{"compound": "Co₂Mg₃La₂", "space_group": "C2/m", "method": "r2SCAN meta-GGA", "electrons per atom (filled shells, La 5d)": 2.7, "band centre from the Fermi level (filled shells, La 5d) [eV]": -1.80, "electrons per atom (filled shells, La 4f)": 0.2, "band centre from the Fermi level (filled shells, La 4f) [eV]": -1.24, "electrons per atom (filled shells, Co 3d)": 7.9, "band centre from the Fermi level (filled shells, Co 3d) [eV]": -2.04}
{"compound": "Mn₂MoNb₃", "space_group": "P4/mmm", "method": "r2SCAN meta-GGA", "unscreened plasma energy of free electrons [eV]": 3.74, "least unscreened plasma energy over polarisations [eV]": 1.98, "lowest plasmon [eV]": 12.19, "plasmonic quality −ε1/ε2 at 633 nm": 0.09, "sunlight absorbed by an opaque piece [%]": 36, "daylight through a 10 nm film [%]": 16}
{"compound": "PaCdRb₂Se₄", "space_group": "P2/m", "method": "HSE06 hybrid DFT", "theoretical band gap [eV]": 2.1}
{"compound": "HfBaSeS₂", "space_group": "P4/mmm", "method": "r2SCAN+rVV10", "volume [Å³ per atom]": 26}
{"compound": "Zn₃Nb₂Ti₃", "space_group": "Immm", "method": "r2SCAN meta-GGA", "mean Bader basin volume (Ti) [Å³]": 12.3, "mean Bader basin volume (Nb) [Å³]": 18.5, "mean Bader basin volume (Zn) [Å³]": 18.5}
{"compound": "AlMg₈", "space_group": "I4/mmm", "method": "r2SCAN meta-GGA", "interband ε2 (3 eV)": 2.6, "interband ε2 (5 eV)": 0.51}
{"compound": "ZrZn2Ga", "space_group": "P4/mmm", "method": "r2SCAN meta-GGA", "elastic constant (C11) [GPa]": 201, "elastic constant (C12) [GPa]": 76.8, "elastic constant (C13) [GPa]": 66.3, "elastic constant (C33) [GPa]": 186, "elastic constant (C44) [GPa]": 81.5, "elastic constant (C66) [GPa]": 90.6}
{"compound": "AgMg₂BaSi", "space_group": "I4mm", "method": "r2SCAN meta-GGA", "mean Bader charge (Ba) [e]": 1.22, "mean Bader charge (Mg) [e]": 1.39, "mean Bader charge (Ag) [e]": -1.72, "mean Bader charge (Si) [e]": -2.29}
{"compound": "RhPmTe", "space_group": "F4̄3m", "method": "r2SCAN meta-GGA", "nearest neighbours (Pm–Rh) [Å]": 2.86, "nearest neighbours (Rh–Te) [Å]": 2.86}
{"compound": "Al₂Ca₈Si", "space_group": "Immm", "method": "r2SCAN meta-GGA", "magnetisation [T]": 0.050, "spin polarisation at Fermi level [%]": 24}
{"compound": "Zn₂FrF₆", "space_group": "P3̄1m", "method": "r2SCAN meta-GGA", "colour CIELAB (L*)": 43, "colour CIELAB (a*)": -8, "colour CIELAB (b*)": 43, "colour CIELAB (C*)": 44}
{"compound": "CsScSnBr6", "space_group": "P312", "method": "r2SCAN+rVV10", "formation energy [eV per atom]": -1.6}
{"compound": "Sr4Zn2In", "space_group": "R-3m", "method": "r2SCAN meta-GGA", "mean Bader charge (Sr) [e]": 1.17, "mean Bader charge (Zn) [e]": -1.57, "mean Bader charge (In) [e]": -1.55}
{"compound": "Cr₄InNiS₈", "space_group": "F4̄3m", "method": "r2SCAN shifted to the HSE06 gap", "direct absorption at 589 nm [per μm]": 39, "efficiency of an ideal solar cell 0.5 μm thick by direct absorption [%]": 28.7}
{"compound": "Zr2Ta4Zn3C3", "space_group": "C2/c", "method": "r2SCAN meta-GGA", "nearest neighbours (Ta–C) [Å]": 2.14, "nearest neighbours (Zr–C) [Å]": 2.33, "nearest neighbours (Zn–Zn) [Å]": 2.74}
{"compound": "CsAgGa2Cl8", "space_group": "P-3", "method": "r2SCAN+rVV10", "mean electron effective mass [electron masses]": 0.49}
{"compound": "NiLiO₂", "space_group": "C2/m", "experimental value": "NiLiO2 (R-3m): band gap = 0.4 eV (powder)", "method": "HSE06 hybrid DFT", "theoretical band gap [eV]": 2.1}
{"compound": "AlBaNaS₃", "space_group": "Pnma", "method": "r2SCAN meta-GGA", "hole mass (along c) [m_e]": 0.31, "hole mass (along b) [m_e]": 2.8}
{"compound": "VPO4·2H2O", "space_group": "P21/c", "method": "r2SCAN+U", "electrons per atom (filled shells, V 3d)": 3.0, "band centre from the valence band top (filled shells, V 3d) [eV]": -2.31, "electrons per atom (filled shells, H 1s)": 0.4, "band centre from the valence band top (filled shells, H 1s) [eV]": -8.60, "electrons per atom (filled shells, P 3p)": 1.0, "band centre from the valence band top (filled shells, P 3p) [eV]": -6.64}
{"compound": "ScBi₂O₆", "space_group": "P321", "method": "r2SCAN meta-GGA", "mean Bader charge (Bi) [e]": 2.45, "mean Bader charge (Sc) [e]": 2.12, "mean Bader charge (O) [e]": -1.17}
{"compound": "C7H10Cl3NO4", "space_group": "P31", "method": "r2SCAN+rVV10", "distance to the next valence band [eV]": 0.00}
{"compound": "BaSnO3", "space_group": "R-3", "method": "r2SCAN + spin-orbit coupling", "valence spin splitting [meV]": 0.00, "valence spin splitting coefficient α [eV Å]": 0.00, "conduction spin splitting [meV]": 0.00, "conduction spin splitting coefficient α [eV Å]": 0.00}
{"compound": "quadruple perovskite V₄Cu₃NaO₁₂", "method": "r2SCAN meta-GGA", "absorption of a small sphere in water (400 to 700 nm) [μm²/μm³]": 15, "absorption of a small sphere in water (700 to 1350 nm) [μm²/μm³]": 9.6}
{"compound": "Sn₆CuTi₁₀", "space_group": "P3̄1m", "method": "r2SCAN meta-GGA", "electrons per atom (filled shells, Ti 3d)": 3.0, "band centre from the Fermi level (filled shells, Ti 3d) [eV]": -1.40, "electrons per atom (filled shells, Cu 3d)": 9.6, "band centre from the Fermi level (filled shells, Cu 3d) [eV]": -3.44, "electrons per atom (filled shells, Sn 5s)": 1.4, "band centre from the Fermi level (filled shells, Sn 5s) [eV]": -7.99}